Calculated properties

Compound; Symmetry; Case; Functional; Calculated E_gap [eV]; lab value
SnSi2O6; C2, no. 5; -; HSE06@PBE; 5.08; -
wurtzite ZnTe; P63mc; (11-20) surface, 10.7 Å film; HSE06@PBE; 2.81; ZnTe (P63mc): optical gap = 3.13 eV (nanostructure, 1.5 nm, (11-20) face, UV-Vis absorption)
Ba2LaTaO6; C2/m, no. 12; -; HSE06@PBE; 5.39; -
tetragonal rutile tin(IV) oxide (100) surface; -; 11.9 Å film; PBEsol; 1.44; bulk SnO2 (tetragonal, P42/mnm): band gap = 3.54 eV (300 K)
TlGaPAs (11-20) surface; R3m, no. 160; 8.3 Å film; PBEsol; 0.83; -
ZrHfCl6; P-31m, no. 162; -; rVV10; 0.00; -
SbGa2AlP4; C2, no. 5; -; HSEsol; 0.00; -
HfSnO4; -; (010) slab, about 7 Å thick ({100} on the underlying tetragonal axes); optB88-vdW; 2.24; -
HfSeTe; P3m1, no. 156; freestanding sheet, 1 layer; PW91; 0.00; -
Au3NbSe2S2; Cmm2, no. 35; -; HSEsol; 1.23; -
FeCo2; P-3m1, no. 164; -; PBE+D2; 0.00; -
orthorhombic germanium(II) selenide; -; freestanding sheet, 4 layers; r2SCAN; 1.03; GeSe (Pnma): band gap = 1.26 eV (nanostructure, 4 layers, diffuse reflectance)
orthorhombic lithium gallium disulfide (100) surface; -; 9.8 Å film; PBE0@PBE; 4.38; bulk LiGaS2 (Pna21): band gap = 4.15 eV
ZnHgSSe; R3m; (11-20) surface, 6.1 Å film; PBE0@PBE; 2.94; -
SnSb2Te4; R-3m, no. 166; -; HSE03; 0.31; -
GaAlAs2 (11-20) surface; P3m1, no. 156; 4.0 Å film; PBEsol; 1.88; -